Simulation summary

ScGeSb [P4/nmm, #129] by DFT (r2SCAN) => formation energy -0.54 eV/atom
NaBaSr2CuSc2O5Te2 [Cmme] by DFT (r2SCAN) => volume 18.5 Å³/atom
(0001) Li<sub>12</sub>Ag<sub>12</sub>Cu<sub>10</sub>Se<sub>3</sub>I<sub>32</sub> surface [P3, #143] by r²SCAN+rVV10 => surface energy 0.27 J/m2
ordered Ba<sub>0.1</sub>Ca<sub>0.9</sub>Ir<sub>2</sub> [P-3m1, #164] by DFT (r2SCAN) => bulk modulus 178 GPa
wurtzite-derived Zn<sub>2</sub>PN<sub>3</sub> by DFT (r2SCAN) => density 5.40 g/cm³, energy above competing phases -202 meV/atom, cohesive energy 3.98 eV/atom
(100) CsNbOF<sub>4</sub> surface [C2, #5] by r²SCAN+rVV10 => semilocal ionisation energy 8.89 eV, semilocal electron affinity 3.82 eV
UAu<sub>2</sub>Al<sub>2</sub> [P4/nmm, #129] by DFT (r2SCAN) => density 11.43 g/cm³, energy above competing phases -54 meV/atom, cohesive energy 4.43 eV/atom, states at Fermi level 0.62 per eV per atom
Ca3Ni3Au2 [R-3m], (10-17) surface, no spin by DFT (r2SCAN) => surface energy 0.93 J/m2
ordered CdTe<sub>0.25</sub>Se<sub>0.75</sub> [Pmm2, #25] by r²SCAN+rVV10 => net magnetic moment 0.00 μB/atom
(110) Mo<sub>3</sub>Ga<sub>3</sub>Si<sub>2</sub>As surface [C2, #5] by r²SCAN+rVV10 => surface energy 2.07 J/m2
Y<sub>2</sub>VO<sub>4</sub>(PO<sub>4</sub>) [I-4m2, #119], (100) facet by DFT (r2SCAN) => surface energy 0.67 J/m2
SnGe<sub>2</sub>O<sub>6</sub> [P4<sub>2</sub>/mnm, #136], interstitial F (F<sub>i</sub>) by the study of a defect (r²SCAN, against HSE06's band edges) => defect's formation energy in mid-gap, under the growth that favours it 3.94 eV, mid-gap cost of interstitial F from its element 1.52 eV
Ba<sub>3</sub>Sc<sub>2</sub>Te<sub>2</sub>O<sub>12</sub> [P-6m2, #187] by DFT (r2SCAN) => formation energy -2.48 eV/atom
Fe<sub>7</sub>Cu<sub>2</sub> [Fmmm, #69] by DFT (r2SCAN) (remark: the magnetic order is undecided) => largest atomic moment 2.84 μB, magnetisation 0.00 T, size of the spin polarisation at Fermi level 0.00 %, lead of parallel spins over the best other order -2 meV per magnetic atom
Mn<sub>7</sub>Si<sub>2</sub>B<sub>6</sub> [I-4m2, #119] by DFT (r2SCAN) => density 6.29 g/cm³, energy above competing phases 36 meV/atom, cohesive energy 4.99 eV/atom, states at Fermi level 0.25 per eV per atom
W3Ni4Pt2 [Immm] by revTPSS => net magnetic moment 0.00 μB/atom
rhombohedral BS by rev-vdW-DF2 => net magnetic moment 0.00 μB/atom
ordered CuGa<sub>0.5</sub>Al<sub>0.5</sub>Se<sub>2</sub> [I-4, #82] by DFT (r2SCAN) => electronic permittivity by r2SCAN 8.09; vs measured: CuGa0.5Al0.5Se2 (alloy, I-42d): electronic permittivity 6.48 (single crystal, in the basal plane, from reflectivity at 3000-4000 cm-1, infrared reflectivity)
Na<sub>3</sub>Ga<sub>2</sub>(PO<sub>4</sub>)<sub>3</sub> [Ia-3d, #230] by DFT (r2SCAN) => density 4.05 g/cm³, energy above competing phases 13 meV/atom, cohesive energy 5.02 eV/atom
ordered Sc<sub>0.125</sub>Al<sub>0.875</sub>N [Cm, #8] by a search for surface states (r²SCAN) => calculated reach of empty surface states into the gap 1.57 eV, calculated reach of filled surface states into the gap 0.77 eV, calculated part of the gap that surface states fill 2.34 eV
TeO<sub>3</sub> [Pnma, #62] by r²SCAN+rVV10 => volume 11.6 Å³/atom; vs measured: TeO3 (R-3c): volume 11.35 Å³/atom (diffraction)
(010) HfTi<sub>2</sub>N<sub>3</sub> surface [Pnma, #62] by DFT (r2SCAN) => surface energy 1.48 J/m2
(0001) Ni<sub>13</sub>Pt<sub>11</sub> surface [P-3m1, #164] by RPBE (remark: on the Ni3Pt side of (0001), O next to Ni, H to Pt) => barrier to splitting gaseous H2O in RPBE 0.54 eV, barrier to splitting adsorbed H2O in RPBE 0.70 eV, transition-state energy for splitting H2O in RPBE 0.54 eV, energy of H2O's fragments side by side in RPBE 0.03 eV
(210) LiRh<sub>4</sub>InGa<sub>4</sub> surface [P4/m, #83] by DFT (r2SCAN) (remark: on (210), next to Rh) => energy of H2's fragments side by side in r2SCAN -0.48 eV
Ba<sub>3</sub>PoS<sub>2</sub> [P6<sub>3</sub>/mmc, #194] by r²SCAN+rVV10 => net magnetic moment 0.00 μB/atom
CsBaI<sub>3</sub> [Pnma, #62] by PBEsol ΔSCF, scaled to measurement => estimated energy of Ce³⁺'s lowest 4f-5d absorption 3.50 eV
(201) Sr<sub>2</sub>Ni<sub>2</sub>GeP surface [P2<sub>1</sub>, #4], no spin by DFT (r2SCAN) => work function 3.42 eV
MgSnI<sub>4</sub> [Imma, #74] by DFT (r2SCAN) => shear modulus 7 GPa, Young's modulus 18 GPa
Ba<sub>2</sub>Sr<sub>2</sub>O(O<sub>2</sub>)<sub>3</sub> [Pmma, #51] by G0W0@r²SCAN, before the exciton => calculated band gap by G0W0, before the exciton 5.42 eV
ordered Cd<sub>0.75</sub>Zn<sub>0.25</sub>Te [I-42m, #121] by HSE06+D3 => volume 31.9 Å³/atom
Sc<sub>2</sub>Te<sub>3</sub> [P2/m, #10] by r²SCAN+rVV10 => formation energy -1.41 eV/atom
γ-LiFeO<sub>2</sub> [I4<sub>1</sub>/amd, #141] by r²SCAN+U => volume 8.9 Å³/atom